- ordered LiTa<sub>0.5</sub>Nb<sub>2.5</sub>O<sub>8</sub> (space group P1, no. 1): DFT-r2SCAN static dielectric constant 30.0
- As1 Cu1 Ge1 Se1 (space group R3m, no. 160): TM V/N 21.3 Å^3/atom
- Bi1 Cu1 O2 (space group P6<sub>3</sub>/mmc, no. 194): AM05 V/N 17.1 Å^3/atom
- m-HfO<sub>2</sub>, at p = 2 GPa: DFT-r2SCAN lowest optical-branch frequency at the BZ center (negative for an imaginary mode) 120.4 cm^-1, average lattice thermal conductivity at 300 K 13.50 W/m·K, direction-averaged lattice contribution to the thermal conductivity at 300 K with every element isotopically pure 13.56 W/m·K [expt.: HfO2 (monoclinic, P21/c) at ambient pressure: thermal conductivity = 1.67 W/(m K) (311 K)]
- Mg3Hg2Se5 (space group I-4m2): DFT-r2SCAN ΔE<sub>f</sub> -0.97 eV/atom
- ordered ScOI<sub>0.25</sub>Br<sub>0.75</sub> (space group Cm, no. 8): rVV10 (remark: doubtful) directionally averaged hole effective mass (harmonic mean) 0.758 m_0
- Ir1 Nb3 Pt2 (space group P4/mmm, no. 123): PET-OMat-S (machine-learned potential) lowest optical-branch frequency at the BZ center (negative for an imaginary mode) 69.31 cm^-1
- Cs2 K3 Rb1 S2 Se3 Te1 (space group P1, no. 1): LAK (remark: doubtful: it includes the strain energy of another functional's geometry) energy relative to the composition-weighted average of Rb<sub>3</sub>K<sub>3</sub>TeS<sub>2</sub>Se<sub>3</sub> and Cs<sub>3</sub>K<sub>3</sub>TeS<sub>2</sub>Se<sub>3</sub> in their R3 forms 2.378 meV per atom
- Al2 As6 B1 Ga3 (space group P3m1, no. 156): DFT (LDA) lowest optical-branch frequency at the BZ center (negative for an imaginary mode) 40.41 cm^-1
- As1 Ni1 Sc2 (space group Amm2, no. 38), biaxially strained by -3% in the (001) plane, cell otherwise fixed: DFT-HSE06 calculated bandgap energy 0.00 eV
- HfZrMoZn (space group P4mm): DFT-HSE06 (remark: without LO-TO splitting) highest-frequency Γ mode without LO–TO splitting 222 cm^-1
- ordered ScGa<sub>0.5</sub>Al<sub>1.5</sub> (space group R-3m, no. 166): MACE-MPA-0 (machine-learned potential) lowest optical-branch frequency at the BZ center (negative for an imaginary mode) 99.64 cm^-1
- orthorhombic YInO<sub>3</sub>, -0.8% (010) biaxial strain: r²SCAN+D3(BJ) static dielectric constant 25.4 [expt.: unstrained YInO3 (P63cm): static permittivity = 10 (295 K, impedance spectroscopy)]
- Nb4Rh4Sn3Sb (space group P-43m), -0.5% biaxial strain in the (111) plane: DFT-PBEsol mean density of states in a window of roughly ±0.4 eV centred on E<sub>F</sub> 0.849 states/eV per atom, energy difference ΔE with respect to the unstrained lattice 0.781 meV per atom, half-trace of the in-plane stress tensor (compression negative) -1.329 GPa
- Ag1 Au1 Sn8 (space group C222, no. 21), +2% (100) biaxial strain: DFT-PBEsol (remark: doubtful) mean density of states in a window of roughly ±0.2 eV centred on E<sub>F</sub> 0.453 states/eV per atom, energy difference ΔE with respect to the unstrained lattice 5.381 meV per atom
- Al1 H6 K1 Li1 Na1 (space group F-43m, no. 216): DFT-r2SCAN ⟨ε<sub>∞</sub>⟩ 3.305, isotropically averaged refractive index n(λ → ∞) 1.818, linear birefringence (e-ray index minus o-ray index) 0.000